Simulation summary

Formula; Space group; Case; Method; Remark; Result; lab value
ZrS2; #186; selenium-for-sulfur substitution (site 1 of 2), 1 in every 16 substituted; HSE06+D3(BJ); -; "computed widest gap in the density of states around E_F 1.386 eV; computed E_LUMO − E_HOMO 1.386 eV"; undoped ZrS2 (C6, P-3m1): band gap 1.68 eV (indirect)
MgAg2GeS4; #31; neutral sulfur monovacancy (site 1 of 3), 32-atom supercell; HISS+SOC; -; "computed widest gap in the density of states around E_F 2.896 eV; computed E_LUMO − E_HOMO 2.896 eV"; -
K2SiAs2; #72; -; r²SCANh; -; "computed widest gap in the density of states around E_F 1.839 eV; computed E_LUMO − E_HOMO 1.839 eV"; -
Ga2SiS; I-42d; In substituting for Ga, 1 in 20; LDA; -; "computed widest gap in the density of states around E_F 1.178 eV; computed E_LUMO − E_HOMO 1.178 eV"; -
LiTlZnSe2; #156; -; DD-r²SCANH; -; "computed widest gap in the density of states around E_F 1.772 eV; computed E_LUMO − E_HOMO 1.772 eV"; -
Ba3SiI2; #70; tin-for-silicon substitution, 1 in every 4 substituted; rMS-RPBEl; -; "computed widest gap in the density of states around E_F 0.462 eV; computed E_LUMO − E_HOMO 0.462 eV"; -
Al8P7As; Pm; neutral H interstitial, 32-atom cell; r²SCAN; -; "computed widest gap in the density of states around E_F 1.143 eV; computed E_LUMO − E_HOMO 0.000 eV"; -
wurtzite CdSe; P63mc; -; HSE06; -; "computed widest gap in the density of states around E_F 1.580 eV; computed E_LUMO − E_HOMO 1.580 eV"; band gap 1.74 eV (α, 298 K)
BaZrGeO5; #15; bismuth-for-germanium substitution, 1 in every 4 substituted; HSE06; -; "computed widest gap in the density of states around E_F 2.474 eV; computed E_LUMO − E_HOMO 1.363 eV; total magnetization of the cell 1 μB; maximum atom-resolved spin moment 0.241 μB"; -
CdAl2SnO6; #146; indium-for-cadmium substitution, 1 in every 7 substituted; AM05; -; "computed widest gap in the density of states around E_F 2.135 eV; computed E_LUMO − E_HOMO 0.000 eV"; -
CsRb2IrO4; #119; -; HSE06; doubtful; computed widest gap in the density of states around E_F 1.572 eV; -
La4LuScO9; Cm; -; HSE06; -; "computed widest gap in the density of states around E_F 5.200 eV; computed E_LUMO − E_HOMO 5.200 eV"; -
ordered InP0.125As0.875; #38; gallium-for-indium substitution (site 3 of 5), 1 in every 16 substituted; HSE06; -; "computed widest gap in the density of states around E_F 0.512 eV; computed E_LUMO − E_HOMO 0.512 eV"; -
BeTl2GeTe4; #121; bismuth-for-beryllium substitution, 1 in every 4 substituted; mBEEF; -; "computed widest gap in the density of states around E_F 0.322 eV; computed E_LUMO − E_HOMO 0.000 eV"; -
wolframite-type MgMoO4; -; arsenic-for-molybdenum substitution, 1 in every 4 substituted; HSE06; -; "computed widest gap in the density of states around E_F 2.078 eV; computed E_LUMO − E_HOMO 1.435 eV; total magnetization of the cell 1 μB; maximum atom-resolved spin moment 0.427 μB"; undoped MgMoO4 (C2/m): band gap 4.97 eV (single crystal, optical absorption edge)
CsLi2H3O3; #11; -; HSE06; -; "computed widest gap in the density of states around E_F 5.923 eV; computed E_LUMO − E_HOMO 5.923 eV"; -